Calculated properties

RPBE predicts that a (110)-oriented Co3CuGa4 surface (space group Im-3m) has a H adsorption energy (RPBE) of -0.15 eV.
r²SCAN gives CsGaTeS (space group Cc) a cell volume per atom of 37 Å3/atom.
r2SCAN+rVV10 predicts that BaSiTeO6 (space group P312) has a cell volume per atom of 14 Å3/atom.
HSE06 predicts that MgSb2O4 (space group P42/mbc) has a ΔE_f of -1.8 eV atom⁻¹.
an optimally tuned hybrid with spin-orbit coupling gives LiSr3AlSb2Se2 (space group P2/m) a calculated E_g of 1.3 eV.
r²SCAN predicts that Yb6Cu22Al (space group Fm-3m) has a bulk modulus B_0 of 96 GPa.
r²SCAN gives NaGaSi2O6 (space group Pbcn) a bulk modulus B_0 of 134 GPa. As measured, NaGaSi2O6 (clinopyroxene, C2/c) has a bulk modulus of 122 GPa (300 K).
r2SCAN+rVV10 predicts that Na2C12(BH4) (space group P3m1) has a cell volume per atom of 9 Å3/atom.
r²SCAN gives Ba2SrH6 (space group P-62m) a ΔE_f of -0.6 eV atom⁻¹.
r²SCAN gives Ca3GaO (space group Imma) a cell volume per atom of 22 Å3/atom.
r²SCAN predicts that the (213) surface of FePt2Zn (space group I4/mmm) has a work function Φ of 4.8 eV.
HSE06 gives Mg2InSbO6 (space group R3) a calculated E_g of 4.1 eV.
r²SCAN predicts that TlSbO4 (space group P2/c) has a modulus of rigidity (G) of 52 GPa and a modulus of elasticity of 139 GPa.
r2SCAN+rVV10 gives Hf20TlC16Sb8 (space group P-3m1) a ΔE_f of -0.9 eV atom⁻¹.
r²SCAN gives TlLaO3 (space group P63cm) a magnetic moment of 0.0 μB/atom.
r²SCAN predicts that a (0001)-oriented Ba2HfTaO6 surface (space group P-3m1) has a work function Φ of 2.3 eV.